## Zr2TaC2 [C2/c]
MACE-MPA-0 (machine-learned potential) results
V/N: 14.7 Å^3/atom

## HfZrB4 [Pmmm]
mBEEF results
D(E) averaged from about 0.2 eV below to about 0.2 eV above EF: 0.091 states/eV per atom

## chalcostibite copper antimony disulphide, (100)-plane biaxial strain: +2.4%
r2SCAN results
remark: without LO-TO splitting
ω_max(Γ): 336 cm-1
experiment: CuSbS2 (orthorhombic chalcostibite, Pnma): highest zone-centre phonon = 332 cm⁻¹ (film, Raman spectroscopy)

## anatase titanium(IV) oxide [I4_1/amd]
PET-OMAD-S (machine-learned potential) results
GH: 54.34 GPa
Hill Young's modulus EH: 148.9 GPa
elastic modulus C11: 359.7 GPa
elastic modulus C12: 143.6 GPa
elastic modulus C13: 148.4 GPa
elastic modulus C33: 197.3 GPa
experiment: TiO2 (phase not stated): shear modulus = 112 GPa (298 K, isotropic average from single-crystal elastic constants), Young's modulus = 285 GPa (ceramic)

## MgCd2Hg2S5 [R3m]
BEEF-vdW results
average electron effective mass: 0.09 m_e

## SrMgO2 [I41/amd]
r2SCAN results
mean clamped-ion dielectric constant: 3.456
polarization-averaged long-wavelength refractive index: 1.859
optical anisotropy Δn (ne − no): -0.053

## Sc2AuIn [P4/mmm]
PBEsol results
minimum optical phonon frequency ω_min at the Γ point (imaginary modes negative): 74.80 cm-1

## InBiO4 [Cmcm]
HSE06 results
minimum optical phonon frequency ω_min at the Γ point (imaginary modes negative): 67.98 cm-1

## Sr2GaNbO6 [I4/m]
PBEsol results
V/N: 12.1 Å^3/atom

## AgAlSiSe4 [I-4], +2% uniaxial strain parallel to [001]
PBEsol results
strain energy: 0.911 meV per atom
uniaxial stress (tension positive): 0.636 GPa

## FeCuB2 [Imm2]
HSE06 results
remark: doubtful: a missing or small moment may come from starting with too little spin, or none; without LO-TO splitting
ω_max(Γ): 865 cm-1

## BaCa3H4N4 [I4mm]
r2SCAN results
D_calc: 3.324 g cm⁻³
⟨dNN⟩: 1.456 Å
unit-cell edge length a: 5.175 Å
c-axis length: 11.85 Å
average distance from Ba to its 10 nearest neighbors: 2.654 Å
average distance from Ca to its 10 nearest neighbors: 2.591 Å

## SiSeH2 [Cm]
HSE06 results
calculated direct band gap: 2.960 eV

## ilmenite NiTiO3 [R-3]
r2SCAN results
remark: not the ground state
magnetization M: 0.40 μB per atom
experiment: saturation moment per atom = 0.446 μB (in a saturating field, 1.5 K, pulsed-field magnetisation)

## Cr2Zn [I4/mmm], with the lattice vectors of Cr2Al
PBEsol results
⟨dNN⟩: 2.424 Å
mean Zn-site bond distance (CN = 14): 2.714 Å

## TiMoSi2 [C2/m]
optB86b-vdW results
D(E) averaged from about 0.2 eV below to about 0.2 eV above EF: 0.665 states/eV per atom
average band velocity magnitude at EF: 4.524 10⁵ m/s

## Sr2CdSn3 [Cm]
BEEF-vdW results
V/N: 31.8 Å^3/atom

## Fr2PdH6 [Fm-3m], at 1 GPa
r2SCAN results
unit-cell edge length a: 8.973 Å
D_calc: 5.135 g cm⁻³
⟨dNN⟩: 1.984 Å
shortest center-to-vertex distance in the H coordination polyhedron: 1.628 Å
maximum first-shell H–neighbour separation r_max: 1.628 Å
ΔV/V: -6.440 %

## iridium(IV) oxide [P4_2/mnm], ε = +3% along [001], all other strain components zero
LAK results
D(E) averaged from about 0.2 eV below to about 0.2 eV above EF: 0.539 states/eV per atom
strain energy: 17.50 meV per atom
uniaxial stress (tension positive): 17.36 GPa

## Mg5STe4 [I-4]
PET-MAD-S 1.6 (machine-learned potential) results
remark: without LO-TO splitting
ω_max(Γ): 314 cm-1

## FeNi3Al4 [P4/mmm], (100)-plane biaxial strain: +1.2%
rev-vdW-DF2 results
V/N: 12.0 Å^3/atom

## InAl4As3Sb2 [Imm2]
PBEsol results
longitudinal sound speed in the polycrystalline material: 4.861 km/s
S-wave velocity of the polycrystalline material: 2.696 km/s
Debye characteristic temperature from elastic data: 300.3 K

## Bi4O7 [P-1]
evGW0@r2SCAN results
calculated energy gap: 2.45 eV
experiment: band gap = 1.89 eV (optical gap quoted from earlier work)

## BaSrCa2O2Te2 [P3m1], +3.6% biaxial strain in the (0001) plane
r2SCAN results
strain energy: 11.77 meV per atom
mean in-plane stress (negative in compression): 1.667 GPa